Simulation summary

Within revPBE, the (1 0 0) face of Co₂ZrSi₂ in No. 139 (3.7 Å slab) is found to have a work function φ of 4.50 eV. Within r2SCAN, a two-dimensional structure of ordered MoS₁.₅Te₀.₂₅Se₀.₂₅ (remark: doubtful) is found to have an ionisation energy of 6.17 eV. Within LDA, the (110) surface of tetragonal SiS2 in I-42d (9.5 Å film) is found to have a surface energy σ of 0.82 J m⁻². A neutral Al monovacancy (site 2 of 2) in InAl₂BP₄ in No. 156 (32 atoms per supercell) was studied in HSE06, where its calculated largest Eg near the Fermi energy equals 0.336 eV and its calculated energy separation between the highest filled and lowest empty states equals 0.000 eV. Within PBE, the (101̄0) face of WN in No. 186 (10.0 Å slab) is found to have a work function φ of 4.98 eV. Experimentally, WN (phase not stated) has a work function of 5 eV. Ga3V3N8 in P-6 was studied in PBE (remark: doubtful), where its density of states N(E) averaged over approximately EF ± 0.4 eV equals 0.145 states/eV per atom. The (1 1 0) face of chalcopyrite MgSiN₂ (4.9 Å slab) was studied in TPSS, where its electron affinity χ equals 2.90 eV. wurtzite GaP in P63mc was studied in PBE, where its a equals 3.882 Å, its unit-cell parameter c equals 6.395 Å, its crystallographic density Dx equals 4.008 g/cm3, its average nearest-neighbor distance equals 2.381 Å and its shortest interatomic contact equals 2.381 Å. Experimentally, GaP (P63mc) has a = 3.839, c = 6.34 Å (nanostructure, powder X-ray diffraction). Experimentally, GaP (zincblende, F-43m) has a density of 4.13 g/cm³ (300 K). Within PBE, ordered Al₀.₇₅Ga₀.₂₅As in No. 215 is found to have an energy of mixing ΔE_mix (reference states: AlAs and GaAs, both in space group F4̄3m) of 2.620 meV/atom. Within vdW-DF-cx, a neutral Nb antisite on the Ta site in Ta₂NbN₃ in No. 187 (relative to the pure elements, supercell of 24 atoms) (remark: doubtful: it includes the strain energy of another functional's geometry) is found to have a formation enthalpy of -0.01 eV. The (010) surface of VGeSn in Fdd2 (9.0 Å film) was studied in PBEsol, where its average nearest-neighbor distance equals 2.593 Å, its film thickness measured between the outermost atomic centers equals 7.442 Å and its shortest interatomic contact equals 2.496 Å. Within LDA, a neutral Sc monovacancy in YScFe₄ in No. 216 (24 atoms per supercell) is found to have a density of states N(E) averaged over approximately EF ± 0.4 eV of 1.055 states/eV per atom, a near-EF spin polarization of -19.99 %, a net magnetic moment of the simulation cell (spin only) of 23.55 μB and a max. atomic spin moment ms of 1.631 μB.